DFT results

Calculations on Cu4TiPbS4Se2 (Cm) with PET-MAD-S 1.6 (machine-learned potential) yield an atomic volume of 20.7 Å³ per atom. With DFT (PBEsol), we obtain for Ca2MgRu2 (Immm) an atomic volume of 21.3 Å³ per atom. With rev-vdW-DF2, we obtain for 1T-niobium disulfide ([0001] axis strained uniaxially by -1%) an atomic volume of 18.7 Å³ per atom. With r2SCAN+D3(BJ)-ATM, we obtain for C6H18BGaO (P2_1/c) (P = 1 GPa) (remark: doubtful: the cell isn't fully relaxed) an atomic volume of 7.8 Å³ per atom. In the lab, C6H18BGaO (P21/c) at ambient pressure shows a volume of 9.26 Å³/atom (190 K, diffraction). With r2SCAN meta-GGA, we obtain for NbRu3O8 (C2/m) an atomic volume of 10.8 Å³ per atom. With r2SCAN meta-GGA, we obtain for SrNiHgGa2 (P4/mmm) an atomic volume of 21.7 Å³ per atom. With PET-OMat-S (machine-learned potential), we obtain for C40 niobium disilicide ((10-10) biaxial strain, ε = +3%) an atomic volume of 15.5 Å³ per atom. Experiment gives unstrained NbSi2 (P6222) a volume of 14.60 Å³/atom (diffraction). Calculations on Mg3AuAg2 (P4/mmm) with EAM (force field) yield an atomic volume of 19.5 Å³ per atom. Calculations on Ge2S3H2 (R-3) (P = 6 GPa) with MACE-MPA-0+D3(BJ) (machine-learned potential) yield an atomic volume of 16.1 Å³ per atom. Calculations on Y4Hf3 (I4/mmm) with DFT (PBEsol) yield an atomic volume of 26.2 Å³ per atom. With r2SCAN meta-GGA, we obtain for Ni9In2GaN3 (P-3m1) an atomic volume of 11.1 Å³ per atom. With DFT (PBEsol), we obtain for ZrV5Cr2 (I4/mmm) an atomic volume of 13.4 Å³ per atom. With DFT (PBEsol), we obtain for PtNiGe2 (Pm) ((100) biaxial strain, ε = +1.2%) an atomic volume of 14.9 Å³ per atom. With DFT (PBEsol), we obtain for MgMn2Hg2Te5 (Cm) (spin-unpolarized) an atomic volume of 29.0 Å³ per atom. Calculations on ErTi2Ga4 (I4/mmm) (+1% biaxial strain in the (001) plane) with SevenNet-0 (machine-learned potential) yield an atomic volume of 17.8 Å³ per atom. In the lab, unstrained ErTi2Ga4 (I4/mmm) shows a volume of 17.57 Å³/atom (diffraction). With BEEF-vdW, we obtain for Ni3Tl2SeS (R3m) an atomic volume of 19.2 Å³ per atom. With PET-OMat-S (machine-learned potential), we obtain for MnFe8Co3Ni4 (P4mm) an atomic volume of 11.2 Å³ per atom. Calculations on TiVB2 (Pmc2_1) (P = 5 GPa) with PET-OMAD-S (machine-learned potential) yield an atomic volume of 9.4 Å³ per atom. With r2SCAN meta-GGA, we obtain for Hf3TiPt6 (Amm2) ((001) biaxial strain, ε = -0.5%) an atomic volume of 17.0 Å³ per atom. Calculations on Nb4Ag (Fmmm) with r2SCAN meta-GGA yield an atomic volume of 17.8 Å³ per atom. Calculations on LaAuOS (Cmme) with DFT (PBEsol) yield an atomic volume of 18.8 Å³ per atom. With WC, we obtain for magnesium tungstate (I4_1/a) an atomic volume of 10.9 Å³ per atom. As measured, MgWO4 (P2/c) has a volume of 11.00 Å³/atom (diffraction). With r2SCAN meta-GGA, we obtain for defect chalcopyrite mercury gallium selenide ([001] axis strained uniaxially by +1%) an atomic volume of 26.2 Å³ per atom. Calculations on Sc2Ni6B (Fm-3m) ([110] axis strained uniaxially by +0.8%) with HSE12s yield an atomic volume of 11.7 Å³ per atom.